formula  space group  case  functional  volume [Å³ per atom]  measured
tetragonal yttrium orthoniobate  I4_1md  -  PBE  13.4  YNbO4 (C2/c): volume 12.36 Å³/atom (diffraction)
orthorhombic Al1 Ga1 O4 Zn1  Imma  +4.5% biaxial strain in the (100) plane  LDA  10.3  -
rhombohedral C1 O1 Sn2  R-3m  -  SevenNet-l3i5 (machine-learned potential)  15.0  -
alpha-GeTe  R3m  +1% uniaxial strain along [11-20]  LDA  26.1  unstrained GeTe (Fm-3m): volume 27.16 Å³/atom (diffraction)
tetragonal O6 Pb2 Si1 Ti1  P4/mmm  at 7.5 GPa  MACE-MPA-0 (machine-learned potential)  11.1  -
tetragonal As2 In4 P1 Sb1  P-42m  -  PBE  30.4  -
tetragonal Al1 Co1 Ru1 Sn1  P4mm  -2% biaxial strain in the (001) plane  CHGNet 0.3.0 (machine-learned potential)  14.3  -
orthorhombic O10 Ru1 V2 W1  Pmn2_1  -  r2SCAN  15.4  -
orthorhombic Hf1 O9 Pb3 Zr2  Cmmm  -  PBE  14.5  -
cubic ordered GaP0.5Sb0.5  F-43m  -  r2SCAN  24.4  -
rhombohedral Bi2 Pt2 Sr1 Zr1  R3m  +0.75% biaxial strain in the (0001) plane  PET-MAD-S 1.6 (machine-learned potential)  26.3  -
rhombohedral Mo1 N2 Zr1  R-3m  -  SevenNet-l3i5 (machine-learned potential)  11.4  -
trigonal Ag1 Co1  P3m1  -  PBEsol  13.7  -
Nb  Im-3m  at 8 GPa  r2SCAN  17.2  Nb (Im-3m) at ambient pressure: volume 17.98 Å³/atom (diffraction)
pyrite-type CdS2  -  +1% uniaxial strain along [111]  PET-OMat-S (machine-learned potential)  22.0  -
tetragonal C5 Ta3 Ti1 V1  I4mm  +2.25% uniaxial strain along [001]  PBE  10.8  -